First-principles data

crystal, space group, case, functional, remark, result, experiment
CuGePTe, R3m, -, PBEsol, -, bulk modulus 68 GPa, -
1T-platinum diselenide, -, "uniaxially strained by +1.5% along [11-20], zero transverse strain", vdW-DF2, -, "density of states within about 0.2 eV of the Fermi level 0.099 states/eV per atom; energy relative to the unstrained cell 1.982 meV/atom; uniaxial stress, positive in tension 1.597 GPa", -
Al3P2As, Imm2, "biaxial ε∥ = +0.8%, (001) plane", LDA, -, volume 21.0 Å³ per atom, -
Y2ScAlO6, C2/m, -, HSE06, -, formation energy -3.54 eV per atom, -
Mg3ZnIn2, P4/mmm, -, HSE06, -, formation energy -0.09 eV per atom, -
MgTa2O6, P42/mnm, -3% biaxial strain in the (001) plane, HSE06, -, calculated smallest direct gap 4.786 eV, unstrained MgTa2O6 (P42/mnm): band gap = 4.28 eV (absorption edge in optical transmission)
Ag2AlF5, Immm, -, r2SCAN+D3(BJ)-ATM, -, volume 12.8 Å³ per atom, -
Sn2GeSi9, P3m1, -, OFR2, -, formation energy 0.11 eV per atom, -
Pb2Zn2S3Te, R3m, -, r²SCAN, -, formation energy -0.60 eV per atom, -
MgSc2CAs, P4/mmm, same cell size and shape as MgSc2CSb, optB86b-vdW, -, calculated band gap 0.00 eV, -
HfRuCoP2, I-4m2, -, r²SCAN, -, phonon-limited resistivity at 300 K 39.4 μΩ cm, -
Mo3Se4TeS, Cm, -, r2SCAN+rVV10, without LO-TO splitting, highest zone-center phonon 425 cm⁻¹, -
TiAs2O6H2, P-3, -, rVV10, without LO-TO splitting, highest zone-center phonon 2164 cm⁻¹, -
Sr2PdAuN, P4/mmm, -, LDA, -, volume 20.8 Å³ per atom, -
Ba2CoZnO2Se2, P3m1, same cell size and shape as Sr2CoZnO2Se2, PBEsol+DMFT, -, largest lasting moment of a d shell in the paramagnet 2.799 μB; largest instantaneous moment of a d shell 2.840 μB, -
CoNiGa2, P4/mmm, -, rev-vdW-DF2, -, magnetic moment 0.17 μB per atom, -
CdInPSe, R3m, -, PBEsol, -, hole mass (harmonic mean over directions) 0.111 m_e; shear modulus (Hill average) 23.24 GPa; Young's modulus (Hill average) 61.62 GPa; elastic constant C11 95.24 GPa; elastic constant C12 41.95 GPa, -
Sc2Co5IrB4, Cmmm, -, HSE03, doubtful: the cell and its end members may not have kept one structure, energy of mixing from ScIr3B2 and ScCo3B2 in the P6/mmm structure -2.632 meV/atom, -
tellurium, P3_121, external pressure of 0.5 GPa, LDA, without LO-TO splitting, highest zone-center phonon 125 cm⁻¹, Te (P3221) at ambient pressure: highest zone-centre phonon = 141 cm⁻¹ (Raman at room temperature)
strontium carbonate, R3m, uniaxially strained by +1% along [1-100], PBEsol, -, "energy relative to the unstrained cell 0.470 meV/atom; uniaxial stress, positive in tension 1.189 GPa", -
Al3PAs2, Imm2, -, rMS-RPBEl, -, calculated smallest direct gap 1.861 eV, -
L10 FeCo, P4/mmm, -, HISS, -, magnetic moment 2.50 μB per atom, FeCo (Pm-3m): saturation moment per atom = 2.4 μB (nearly complete atomic order)
NaBiTe2, R3m, -, r²SCAN, -, hole mass (harmonic mean over directions) 0.630 m_e, -
FeCoNi2, P4/mmm, "biaxial ε∥ = +2%, (001) plane", HSE06, -, volume 11.6 Å³ per atom, -